{"formula": "CoInF3", "sg": "Pm-3m", "xc": "r2SCAN+U", "E_form [eV/atom]": -2.10}
{"formula": "CsI3", "sg": "Cmcm", "xc": "DFT-PBE", "E_form [eV/atom]": -0.83, "experiment": "CsI3 (Pnma): formation enthalpy = -361.9 kJ/mol (298.15 K, National Bureau of Standards evaluation of measurements)"}
{"formula": "MnF3", "sg": "P312", "xc": "r2SCAN+U", "cell volume per atom [A^3/atom]": 11.9, "experiment": "MnF3 (C2/c): volume = 12.55 Å³/atom (diffraction)"}
{"formula": "GdLuMn2I", "sg": "P6_3mc", "xc": "r2SCAN+rVV10", "bulk modulus B0 [GPa]": 48}
{"formula": "Ruddlesden-Popper Cs2CdCl4", "xc": "DFT-r2SCAN", "E_form [eV/atom]": -1.95, "experiment": "formation enthalpy = -1326 kJ/mol (powder, 298.1 K, solution calorimetry)"}
{"formula": "CsLiPtSe3", "sg": "P21/m", "xc": "DFT-HSE06", "calculated energy gap [eV]": 1.24}
{"formula": "LiMn2Ti3O8", "sg": "R3m", "xc": "DFT-r2SCAN", "maximum on-site magnetic moment [μ_B]": 4.07, "magnetization [T]": 0.00, "magnitude of the spin polarization at the Fermi level [%]": 0.0, "energy of the lowest non-ferromagnetic order relative to the ferromagnetic state [meV per magnetic atom]": -17}
{"formula": "ordered AgTe0.5S1.5", "sg": "Cc", "xc": "DFT-PBE", "crystallographic density Dx [g/cm³]": 4.93, "E_hull (compound itself excluded from the hull) [meV per atom]": 0, "cohesive energy [eV/atom]": 2.81}
{"formula": "CeRu5Al4", "sg": "C2/m", "case": "no spin", "xc": "DFT-r2SCAN", "crystallographic density Dx [g/cm³]": 8.63, "cohesive energy [eV/atom]": 5.60, "density of states at the Fermi level [per eV per atom]": 0.463}
{"formula": "LuB2C", "sg": "P4/mbm", "xc": "DFT-r2SCAN", "cell volume per atom [A^3/atom]": 10.2}
{"formula": "NaAg2MnCl6", "sg": "C2/m", "xc": "r2SCAN+U+rVV10", "E_form [eV/atom]": -1.15}
{"formula": "Al2Si3O8(OH)2·H2O", "sg": "P1", "xc": "r2SCAN+rVV10", "cell volume per atom [A^3/atom]": 9.9}